First-principles data

[SevenNet-l3i5 (machine-learned potential)] TaCrN2 (space group P-3m1): volume = 9.7 Å³ per atom
[DFT-r2SCAN] SiSe2 (silicon diselenide) (space group P3121): volume = 25.7 Å³ per atom; vs observed: SiSe2 (Ibam): volume 28.28 Å³/atom (diffraction)
[optB88-vdW] InGaS2 (space group P-6m2), (0001) in-plane biaxial strain of +1.5%: volume = 25.2 Å³ per atom
[DFT (LDA)] HgIn2Te4 (space group I-4): volume = 32.9 Å³ per atom; vs observed: volume 33.81 Å³/atom (diffraction)
[rev-vdW-DF2] Al8Te2Se3S3 (space group Cm): volume = 25.5 Å³ per atom
[DFT-PBE] δ-tungsten mononitride, (0001) in-plane biaxial strain of +1.2%: volume = 10.5 Å³ per atom; vs observed: unstrained WN (P-6m2): volume 10.23 Å³/atom (diffraction)
[DFT-PBE] Nb7Fe6C8 (space group P6/m): volume = 11.3 Å³ per atom
[MACE-MPA-0 (machine-learned potential)] rutile-type zirconia: volume = 13.3 Å³ per atom; vs observed: ZrO2 (P21/c): volume 11.88 Å³/atom (diffraction)
[r2SCAN+rVV10] orthorhombic SiS2 (space group Ibam): volume = 24.2 Å³ per atom; vs observed: volume 24.96 Å³/atom (diffraction)
[PET-OMAD-S (machine-learned potential)] 4H-silicon (space group P63/mmc): volume = 20.0 Å³ per atom; vs observed: Si (Fd-3m): volume 20.02 Å³/atom (298 K, diffraction)
[PET-MAD-S 1.6 (machine-learned potential)] Ag2ZnGeH8 (space group P3m1): volume = 13.6 Å³ per atom
[DFT (LDA)] MgZnNBr (space group R3m), at 0.5 GPa: volume = 14.4 Å³ per atom